W2Co21B6 (Fm-3m): calculated and measured properties

Volume. Calculations give 9.82 Å³/atom with DFT-PBE and 9.71 Å³/atom with DFT-r2SCAN. Experiment gives 9.97 Å³/atom (diffraction).

Lattice constant a. Calculations give 10.44 Å with DFT-PBE. Measurements give 10.506 Å (Cr23C6 type (tau)) and 10.498 Å (diffraction).